DFT results

Task: estimate the HSE06 result for Bi4Te5S in Cm.
Answer: calculated minimum vertical gap between the valence and conduction bands 0.86 eV

Task: estimate the HSE06 result for ScNbPd2Sn2 in R3m.
Answer: calculated minimum vertical gap between the valence and conduction bands 1.44 eV

Q: What does HSE06 give for PtSnSe in P2₁3?
A: The calculated minimum vertical gap between the valence and conduction bands is 1.10 eV.

Task: estimate the r²SCAN result for NaLuO₂ in R3̄m.
Answer: calculated minimum vertical gap between the valence and conduction bands 4.46 eV

Task: estimate the HSE06 result for Pr₂MoB₂O₉ in P1̄ (remark: 4f levels left out).
Answer: calculated minimum vertical gap between the valence and conduction bands 4.71 eV

Q: What does HSE06 give for Tb2Te3 in Fddd (remark: 4f levels left out)?
A: The calculated minimum vertical gap between the valence and conduction bands is 1.20 eV.

Task: estimate the HSE06 result for Y2MoO6 in C2/c.
Answer: calculated minimum vertical gap between the valence and conduction bands 3.44 eV and calculated SOC-corrected band gap 3.42 eV

Q: What does HSE06 give for YGa3N4 in Cm?
A: The calculated minimum vertical gap between the valence and conduction bands is 2.79 eV.

Q: What does PBE0 give for CsAsF₄ in P2₁?
A: The calculated minimum vertical gap between the valence and conduction bands is 7.04 eV, the density is 3.54 g/cc and the E_hull (compound itself excluded from the hull) is -30 meV per atom.

Q: What does r2SCAN+rVV10 give for GeTeS in P2₁/c?
A: The calculated minimum vertical gap between the valence and conduction bands is 1.21 eV.

Q: What does HSE06 give for ZnTe?
A: The calculated minimum vertical gap between the valence and conduction bands is 2.15 eV, the density is 5.52 g/cc and the E_hull (compound itself excluded from the hull) is -417 meV per atom.
In experiments on it, the band gap is 2.26 eV (bulk) and the density is 5.65 g/cm³.

Task: estimate the HSE06+D3 result for GeSbSe in Pnna.
Answer: calculated minimum vertical gap between the valence and conduction bands 1.55 eV, density 5.46 g/cc and E_hull (compound itself excluded from the hull) 54 meV per atom

Q: What does HSE06 give for Ca₂HgZnS₄ in I4̄2m?
A: The calculated minimum vertical gap between the valence and conduction bands is 2.70 eV and the calculated SOC-corrected band gap is 2.54 eV.

Q: What does r2SCAN0 give for CaO?
A: The calculated minimum vertical gap between the valence and conduction bands is 6.86 eV, the density is 3.41 g/cc and the E_hull (compound itself excluded from the hull) is -983 meV per atom.
When it is measured, the smallest direct gap is 7.08 eV (assigned to Γ though others put the least direct gap at X, at an unstated temperature) and the density is 3.32 g/cm³ (theoretical density).

Q: What does HSE06 give for Ga₂SbP in I4̄2d?
A: The calculated minimum vertical gap between the valence and conduction bands is 1.61 eV.

Task: estimate the HSE06 result for 3R delafossite YCuO₂.
Answer: calculated minimum vertical gap between the valence and conduction bands 4.02 eV

Task: estimate the r2SCAN+U result for RaCu2O3 in Cmmm.
Answer: calculated minimum vertical gap between the valence and conduction bands 1.80 eV

Task: estimate the rev-vdW-DF2 result for Mg₂Al₂Se₅ in P3̄m1.
Answer: calculated minimum vertical gap between the valence and conduction bands 1.12 eV

Q: What does HSE06 give for Bi₃SbO₇ in P1̄?
A: The calculated minimum vertical gap between the valence and conduction bands is 3.61 eV.
In experiments on it, the band gap is 2.71 eV (powder, UV-vis diffuse reflectance).

Q: What does HSE06 give for CaGa₂Te₄ in Cccm?
A: The calculated minimum vertical gap between the valence and conduction bands is 1.22 eV.

Task: estimate the HSE06 result for Sr₂CdP₂ in Cmc2₁.
Answer: calculated minimum vertical gap between the valence and conduction bands 1.66 eV

Q: What does r2SCANh give for Cu₂HgGeSeS₃ in Cm?
A: The calculated minimum vertical gap between the valence and conduction bands is 0.85 eV, the calculated SOC-corrected band gap is 0.85 eV, the density is 5.79 g/cc and the E_hull (compound itself excluded from the hull) is 13 meV per atom.

Task: estimate the HSE06 result for Cu₂InAlSe₂S₂ in C2.
Answer: calculated minimum vertical gap between the valence and conduction bands 1.74 eV and calculated SOC-corrected band gap 1.70 eV

Q: What does HSE06 give for Cs₃MnBr₅ in I4/mcm?
A: The calculated minimum vertical gap between the valence and conduction bands is 5.03 eV and the calculated SOC-corrected band gap is 4.92 eV.